Calculated properties

Compound & Space group & System & Method & Result & expt. \\
\hline
BeZnTe2 & P3m1 & - & r2SCAN meta-GGA & electron effective mass 0.36 electron masses & - \\
BaO$_8$P$_2$Si & C2/m & at 6 GPa & r2SCAN meta-GGA & lattice constant a 7.629 Å; lattice constant b 4.954 Å; lattice constant c 7.452 Å; density 4.215 g/cm³; mean distance to the nearest neighbour 1.639 Å; shortest distance from Ba to its first shell of neighbours 2.708 Å & - \\
As$_4$PdSr$_3$ & Immm & +1.2% biaxial strain in the (001) plane & GGA-PBEsol & lowest optical phonon at the zone centre (negative if imaginary) 51.36 cm⁻¹ & - \\
PtRh$_2$YZr$_2$ & I4/mmm & - & HSE06 hybrid DFT & density of states within about 0.4 eV of the Fermi level 0.525 states/eV per atom & - \\
Ge$_2$NiPtTi$_2$ & R3m & -2% uniaxial strain along [0001] & r2SCAN meta-GGA & energy relative to the unstrained cell 4.899 meV/atom; uniaxial stress, positive in tension -4.859 GPa & - \\
Sr$_2$GeO$_4$ (strontium orthogermanate) & I4/mmm & +1% biaxial strain in the (001) plane & r2SCAN meta-GGA & volume 13.1 Å³ per atom & - \\
α-titanium & - & -2.4% uniaxial strain along [1-100] & MEAM (force field) & volume 17.4 Å³ per atom & unstrained Ti (P63/mmc): volume = 17.66 Å³/atom (diffraction) \\
Ba$_4$Pd$_4$SeTe$_3$ & Imm2 & - & r2SCAN meta-GGA & volume 28.5 Å³ per atom & - \\
Cd$_4$HgSTe$_4$ & R3m & - & PET-MAD-S 1.6 (machine-learned potential) & lowest optical phonon at the zone centre (negative if imaginary) 15.89 cm⁻¹ & - \\
Bi$_2$Cs$_2$PbSr & P-4m2 & - & HSE12 & theoretical band gap 0.00 eV & - \\
Al$_3$Rh$_4$Ti & P4/mmm & - & HSE06 hybrid DFT & theoretical band gap 0.00 eV & - \\
B$_7$NSb$_6$ & R3 & - & PET-OMat-S+D3(BJ) (machine-learned potential) & shear modulus (Hill average) 96.01 GPa; Young's modulus (Hill average) 226.5 GPa; elastic constant C11 253.2 GPa; elastic constant C12 50.60 GPa; elastic constant C13 43.36 GPa; elastic constant C33 280.4 GPa & - \\